Calculated properties

crystal; symmetry; case; functional; remark; result; experiment
Mn3N2; P4/mmm; Fe_Mn center (5-fold site), 1 in every 24 substituted; r2SCAN; -; "N(E) within ~0.4 eV of EF 0.330 states/eV per atom; spin polarization around the Fermi energy 8.17 %; total magnetic moment per cell 0.558 μB; maximum atom-resolved spin moment 3.569 μB"; -
ScZr8; P6/mmm; (10-10) surface, thickness t = 14.9 Å; PBEsol; -; work function Φ 4.24 eV; -
Ta3W2C5; Immm; -; rev-vdW-DF2; -; N(E) within ~0.2 eV of EF 0.368 states/eV per atom; -
LaIrH6; R-3m; Ce_La center, 1 in every 4 substituted; PBEsol; -; "calculated maximum gap around the Fermi energy 1.834 eV; calculated E_LUMO − E_HOMO 0.141 eV"; -
YSc2Rh3; P4/mmm; neutral V_Rh center (13-fold site), 24-atom cell, chemical potentials of the pure elements; vdW-DF-cx; doubtful: it includes the strain energy of another functional's geometry; defect formation energy 2.29 eV; -
GaAlSeS; P3m1; -; r2SCAN+D3(BJ); -; mean atomic volume 23.2 Å^3/atom; -
Rh3Co4; R-3m; (11-20) surface, 5.2 Å film; PET-OMat-S (machine-learned potential); -; E_surf 2.33 J m⁻²; -
W2MoGe3Si3; Fmm2; -; r2SCAN+SOC; -; N(E) within ~0.4 eV of EF 0.160 states/eV per atom; -
W2Ir9Pt; P4/mmm; neutral V_Ir center (site 1 of 4), 48-atom cell, chemical potentials of the pure elements; HSE06; doubtful: it includes the strain energy of another functional's geometry; defect formation energy 2.51 eV; -
Pt5Ag; Cmmm; (1 0 0) surface, thickness t = 7.9 Å; HSE06; -; N(E) within ~0.2 eV of EF 0.816 states/eV per atom; -
Cd3Hg2S4Te; Imm2; -; PBEsol; -; "modulus of rigidity (Hill average) 14.91 GPa; aggregate Young's modulus Y (VRH) 41.10 GPa; Poisson's ratio (Hill) 0.378; speed of sound (longitudinal, polycrystalline) 3.500 km s⁻¹; polycrystalline transverse sound velocity 1.552 km s⁻¹; θD^el 174.5 K"; -
3R beta-CuCNS; R3m; vanadium atom occupying a Cu lattice site, doped with 6.25% vanadium; r2SCAN; doubtful: the run may have ended in a false, metastable or unconverged electronic or spin state; "calculated maximum gap around the Fermi energy 0.879 eV; calculated E_LUMO − E_HOMO 0.000 eV"; undoped CuCNS (beta, hexagonal (rhombohedral), R3m): band gap 3.6 eV (powder, UV-visible absorption)
As3Se2; R-3m; neutral V_As center (3-fold site), calculated in a cell of 35 atoms; LDA; doubtful: it relaxed to a cell whose proportions differ from the given one's by over 8%; N(E) within ~0.4 eV of EF 0.361 states/eV per atom; -
Ca2BN2Cl; Pnma; (001) surface, 13.4 Å film; TASK; -; VBM depth below vacuum 2.55 eV; -
Hf3NbCN2; I4mm; O_C center, 1 in every 5 substituted; r2SCAN; -; "a-axis lattice constant 4.512 Å; cell length c 9.045 Å; avg. dopant–NN distance (6 neighbors) 2.265 Å; change in average atomic volume -0.570 %"; -
Nb2CSe2; -; P substituting for C in a sheet, 1 in 9; HSE06; doubtful: the cells may differ in a second way, such as a distortion that only some of them made, so their differences needn't come from the stated change; N(E) within ~0.4 eV of EF 0.146 states/eV per atom; -
Pd2InGa; P4/mmm; (1 1 0) surface, thickness t = 4.3 Å; r2SCAN; -; N(E) within ~0.2 eV of EF 0.435 states/eV per atom; -
Sr2RhZn; R3m; -; PBEsol; -; lowest optical phonon frequency at Γ (imaginary shown as negative) 76.40 cm⁻¹; -
Ru2Co3Al5; P4/mmm; neutral Ru_Co center (14-fold site), calculated in a cell of 40 atoms; r2SCAN; doubtful; N(E) within ~0.4 eV of EF 0.451 states/eV per atom; -
wolframite-type GaTaO4; -; (0 0 1) surface, thickness t = 5.0 Å; SCAN+rVV10; -; CBM depth below vacuum 4.01 eV; -
Tl2O; R-3m; neutral V_Tl center (site 1 of 2), calculated in a cell of 24 atoms; r2SCAN+rVV10; -; "total magnetic moment per cell 1 μB; maximum atom-resolved spin moment 0.168 μB"; -
aragonite CaCO3; Pnma; (0 0 1) surface, thickness t = 4.0 Å; MS-PBEl; -; CBM depth below vacuum 1.02 eV; -
Y6P3TeSe2; P-1; Cl substituting for P (site 2 of 2), 1 in 9; HSE06; -; N(E) within ~0.4 eV of EF 0.290 states/eV per atom; -
NbNi; P4/mmm; -; HSE12s; -; "N(E) within ~0.2 eV of EF 0.750 states/eV per atom; average vF 5.452 10⁵ m/s"; -
Cs2Rb4Au6Sb3As; Pm; -; LDA; doubtful: it includes the strain energy of another functional's geometry; formation energy per atom -0.46 eV/atom; -
α-Zn3P2; -; Bi_Zn center (site 3 of 3), 1 in every 24 substituted; r2SCAN+SOC; -; substitutional energy 2.41 eV; -
FeB-type TiB; -; (1 1 0) surface, thickness t = 4.1 Å; MVS; -; work function Φ 3.96 eV; -
K2SrCr2O8; R-3m; neutral V_Sr center, calculated in a cell of 52 atoms; HSE06; -; "total magnetic moment per cell 2 μB; maximum atom-resolved spin moment 0.176 μB"; -
AsP; P21/m; -; MACE-MPA-0 (machine-learned potential); doubtful: it includes the strain energy of another functional's geometry; formation energy per atom 0.03 eV/atom; -
Y2LuScO6; P21/c; -; MACE-MPA-0 (machine-learned potential); -; formation energy per atom -3.70 eV/atom; -
TiRu2Ni3Al4; -; film, in (110) orientation,, ca. 8 Å thick, outermost aluminum exchanged for silicon; PBEsol; -; "mean nearest-neighbor separation 2.433 Å; thickness d from the bottommost to the topmost atom 6.647 Å; substituent–host NN distance in the slab 2.332 Å"; -
ScZrSe; -; film, in (101) orientation,, around 10 Å in thickness, indices relative to the ordered structure's axes, outermost Sc exchanged for Ge; r2SCAN; -; work function Φ 4.51 eV; -